Simulation summary

CdAl2O4 (Imma) was studied in DFT (PBEsol), where its directionally averaged hole effective mass (harmonic mean) equals 1.134 m_0, its isotropic shear modulus μ (Hill approximation) equals 83.42 GPa, its aggregate Young's modulus Y (VRH) equals 218.3 GPa, its total-energy difference E − E_Cmcm equals 103.0 meV per atom and its VRH Poisson's ratio equals 0.309.
Within DFT-LDA, a freestanding sheet of GaS (ε_biax = +3% in plane) is found to have an electron band mass of 0.19 m_0.
Within DFT-LDA, O5SbTa (Pm, No. 6) is found to have a ΘD (elastic) of 452.2 K.
Within r2SCAN+rVV10, Ba2O6SnTi (P4/mmm, No. 123) (+2% axial strain along [001] at fixed cross-section) is found to have a calculated min. direct gap of 3.166 eV.
Within DFT (PBEsol), CoFeO2 (R-3m, No. 166) is found to have a volume per atom of 9.3 Å³ per atom.
Within DFT (PBE), GdHgTl (P6_3/mmc, No. 194) is found to have a volume per atom of 26.5 Å³ per atom.
HfTiC (R3m) (+0.5% biaxial strain in the (0001) plane) was studied in DFT (PBE), where its out-of-plane strain normal to (0001) equals -0.291 %.
Within DFT (PBE), ErCoSb2 (Cmcm) is found to have an a of 4.439 Å, a b-axis length of 17.36 Å and a c lattice constant of 9.036 Å.
Within Stillinger-Weber (force field), ordered CdTe0.75Se0.25 (P-43m, No. 215) is found to have a volume per atom of 32.3 Å³ per atom.
As measured, Ta (Im-3m) has a density of 16.6 g/cm³ (bulk). Within DFT (PBE), fcc Ta is found to have a volumetric mass density of 15.95 g/cm^3, a mean nearest-neighbor separation of 2.987 Å, an a of 4.224 Å and a d_min(Ta–any atom) of 2.987 Å.
Within WC, AgNa7O4 (R-3m, No. 166) is found to have a volume per atom of 20.1 Å³ per atom.
ordered InP0.2As0.8 (Cm, No. 8) was studied in r2SCAN meta-GGA, where its shortest bond length from As to its first coordination sphere equals 2.639 Å and its first-shell As bond distance (max.) equals 2.648 Å.
Within r2SCAN meta-GGA, Co2Fe3Ni (P-3m1, No. 164) is found to have a N(E) within ~0.2 eV of EF of 1.132 states/eV per atom, a spin polarization around the Fermi energy of -75.83 % and a largest single-site spin moment (m_max) of 3.005 μB.
Within HSE06 hybrid DFT, CdCl6PbRb2 (P4/mmm, No. 123) is found to have a calculated min. direct gap of 3.130 eV.
Within WC, NbV (Pm-3m) (on the lattice of NbW) is found to have a net magnetic moment μ of 0.00 μB/atom.
P2Zn3 (Pn-3m, No. 224) (at p = 8 GPa) was studied in DFT (PBE), where its N(E) within ~0.2 eV of EF equals 0.116 states/eV per atom.
ordered Ge0.5Si0.5O2 (P2_1/c, No. 14) (+1% [010] uniaxial strain) was studied in DFT (PBEsol), where its directionally averaged hole effective mass (harmonic mean) equals 1.288 m_0, its ΔE vs. the undeformed cell equals 0.631 meV per atom and its σ (uniaxial, tension positive) equals 2.460 GPa.
ordered Al0.5Ga0.5As (Pmc2_1, No. 26) was studied in SevenNet-l3i5 (machine-learned potential), where its energy relative to the Pm ordering equals -0.437 meV per atom.
Ga4SSe2Te (R3m, No. 160) was studied in PET-MAD-S 1.6+D3(BJ) (machine-learned potential), where its volume per atom equals 24.9 Å³ per atom.
In experiments on unstrained GaN (P63mc), the volume is 11.52 Å³/atom (diffraction). zinc-blende GaN (F-43m) (-1.2% biaxial strain in the (110) plane) was studied in DFT (PBE), where its volume per atom equals 11.7 Å³ per atom.
Within r2SCAN meta-GGA, B4N5Sc (R3m, No. 160) is found to have a volumetric mass density of 3.630 g/cm^3, a mean nearest-neighbor separation of 1.601 Å, an a of 2.689 Å, a c lattice constant of 34.67 Å and an average distance from the Sc site to its 4 nearest neighbors of 1.985 Å.
NiRu (Pm-3m, No. 221) was studied in WC, where its N(E) within ~0.2 eV of EF equals 1.216 states/eV per atom and its mean Fermi velocity ⟨vF⟩ equals 3.969 10⁵ m/s.
In the lab, GeO2 (P42/mnm) shows a band gap of 4.68 eV (rutile, 10 K, optical absorption). Within PBE0, rutile GeO2 (P42/mnm) is found to have a calculated band gap of 4.66 eV.
Within r2SCAN meta-GGA, CaCdS8Sn6 (P-42m, No. 111) is found to have a volume per atom of 32.5 Å³ per atom.